First-principles data

1. Ag4Pd2GaAl (P-6m2): SevenNet-l3i5 (machine-learned potential) V/N 17.7 Å3/atom
2. Cd$_2$Ge$_2$BiAs$_3$ (No. 5): HSE06 V/N 27.4 Å3/atom
3. HfNi4Au (F-43m): r2SCAN+rVV10 V/N 12.7 Å3/atom
4. In$_2$GaAlAs$_4$ (No. 82): PET-MAD-S 1.6 (machine-learned potential) V/N 25.5 Å3/atom
5. akimotoite (MgSiO3) (R-3): PET-OMAD-S (machine-learned potential) V/N 8.8 Å3/atom [experimental value: volume = 8.75 Å³/atom (diffraction)]
6. LiYS$_2$ (No. 141): SCAN V/N 20.5 Å3/atom
7. HfCuGa (P-6m2): SCAN+rVV10 V/N 15.6 Å3/atom
8. Ta2AlC MAX phase (P63/mmc): HSE03 V/N 14.3 Å3/atom
9. MgPtO$_3$ (No. 63): GGA-PBEsol V/N 10.1 Å3/atom
10. HgTe (mercuric telluride) (No. 216), -3% biaxial strain parallel to (001): BEEF-vdW V/N 37.5 Å3/atom [experimental value: unstrained HgTe (F-43m): volume = 33.85 Å³/atom (diffraction)]
11. MoAlB$_4$ (No. 191): rSCAN V/N 8.5 Å3/atom
12. ScLaZnIn (F-43m): GGA-PBEsol V/N 24.0 Å3/atom